DFT results

crystal  space group  system  theory  remark  result  experiment
PtIr2Zr  P4/mmm, no. 123  -  BEEF-vdW  -  volume per atom 16.1 Å^3/atom  -
CaSnP2O8  C2/m  -  TPSSh  -  computed min. direct gap 5.117 eV  -
LuScSe2O6F2  Pm  -  r²SCAN  doubtful: the cell and its end members may not have kept one structure  ΔE_mix vs. P21/m ScSeO3F and P21/m LuSeO3F 12.13 meV/atom  -
Ga5P3Sb2  R3m, no. 160  +2% isotropic strain within the (11-20) plane  r²SCAN  -  lowest optical-branch frequency at the BZ center (negative for an imaginary mode) 41.27 1/cm  -
AlGa2AgY  I-4m2, no. 119  -  PBEsol+U  -  computed energy gap 0.00 eV  -
AlGa2ScN4  P3m1, no. 156  -  OFR2  -  volume per atom 11.9 Å^3/atom  -
Mo2NbSiC4  P3m1, no. 156  -  SevenNet-l3i5 (machine-learned potential)  doubtful: it relaxed to a cell whose proportions differ from the given one's by over 8%; without LO-TO splitting  highest Γ-point phonon frequency 825 1/cm  -
Sn3ZrSe8  P2/m, no. 10  -  rVV10  -  mean density of states in a window of roughly ±0.4 eV centred on EF 0.339 states/eV per atom; VRH shear modulus G 15.75 GPa; E_Hill 41.16 GPa; Poisson's ratio (Voigt–Reuss–Hill average) 0.307  -
Sn3NbS8  P-3m1, no. 164  -  HISS+SOC  -  mean density of states in a window of roughly ±0.4 eV centred on EF 0.249 states/eV per atom  -
WBaF6  Fm-3m, no. 225  -  PET-MAD-S 1.6 (machine-learned potential)  without LO-TO splitting  highest Γ-point phonon frequency 647 1/cm  -
FrCdCl3  Pm-3m  -  HSE  -  computed energy gap 3.06 eV  -
Sn3LaP4  Pm-3m, no. 221  -  GGA-PBEsol  -  Debye temperature from elastic constants 298.4 K  -
ZnRuBa2O6  Fm-3m, no. 225  -  r²SCAN  not the ground state  lowest optical-branch frequency at the BZ center (negative for an imaginary mode) 120.7 1/cm  -
Nb4Zr  C2/m, no. 12  -  PET-OMat-S (machine-learned potential)  -  volume per atom 19.1 Å^3/atom  -
TeO3  R-3c  +2.4% biaxial strain in the (0001) plane  PET-OMat-S (machine-learned potential)  -  volume per atom 12.6 Å^3/atom  unstrained TeO3 (R-3c): volume 11.35 Å³/atom (diffraction)
BaZnOTe  P3m1  -  HSE  -  effective mass of electrons 0.18 m0  -
MgSi2  R-3m, no. 166  same cell size and shape as MgGe2  LDA  -  mean density of states in a window of roughly ±0.2 eV centred on EF 0.292 states/eV per atom; mean Fermi speed 7.341 10⁵ m/s  -
Pb4SSe2Te  Pmm2, no. 25  -  GGA-PBEsol  -  volume per atom 29.2 Å^3/atom  -
VPd3  Pm-3m  +2.25% uniaxial strain along [111], other dimensions held  HISS  not the ground state  computed energy gap 0.00 eV  -
IrSi  P4/nmm  -  LDA  without LO-TO splitting  highest Γ-point phonon frequency 390 1/cm  -
beta-GaS  P63/mmc  +3% uniaxial strain along [11-20]  DD-PBE0  -  computed min. direct gap 2.533 eV  unstrained GaS (P63/mmc): smallest direct gap 2.83 eV (single crystal, 298 K, E0 reflection peak at zone centre, possibly excitonic, same for both polarizations)
Zn2OCl2  P-3m1, no. 164  -  LDA  -  elastic constant C13 17.90 GPa; elastic constant C33 47.84 GPa; elastic constant C44 8.80 GPa; Poisson's ratio (Voigt–Reuss–Hill average) 0.351  -
Ga5InAs3Sb3  P3m1, no. 156  +1.6% isotropic strain within the (0001) plane  r²SCAN  -  ΔE vs. the undeformed cell 5.364 meV/atom; average in-plane normal stress (+ tensile, − compressive) 1.945 GPa  -
In2S2Se  Imm2, no. 44  -  HSE  -  computed energy gap 1.21 eV  -
GeSiCSn  P3m1  -  r²SCAN  -  mean density of states in a window of roughly ±0.2 eV centred on EF 0.039 states/eV per atom  -
Pd5LiAs  P4/mmm, no. 123  -  PET-OMat-S (machine-learned potential)  without LO-TO splitting  highest Γ-point phonon frequency 321 1/cm  -
Y6Sb3AsSe2  C2  -  GGA-PBEsol  -  mean density of states in a window of roughly ±0.4 eV centred on EF 0.309 states/eV per atom; VRH shear modulus G 45.09 GPa; E_Hill 112.3 GPa; maximum zone-centre phonon frequency ω_max of the modelled cell 210.9 1/cm; ΔE_mix vs. Immm Y3Sb2Se and Immm Y3As2Se 9.221 meV/atom; Poisson's ratio (Voigt–Reuss–Hill average) 0.245  -
Sn2AgCuSc2S6  Cm, no. 8  -1% [100] uniaxial strain  r²SCAN  -  ΔE vs. the undeformed cell 0.308 meV/atom; σ (uniaxial, tension positive) -0.463 GPa  -
W2VTa  P2/m, no. 10  -  HSE  -  mean density of states in a window of roughly ±0.2 eV centred on EF 0.689 states/eV per atom; mean Fermi speed 5.681 10⁵ m/s  -
B6AsP3Sb2  P1, no. 1  -  GGA-PBEsol  -  effective mass of electrons 0.29 m0  -
SnLiBr3  P21/m, no. 11  -  r2SCAN+D3(BJ)-ATM  without LO-TO splitting  highest Γ-point phonon frequency 345 1/cm  -
MgCa2Te3  P-3m1, no. 164  -  SCAN  -  effective mass of electrons 0.40 m0  -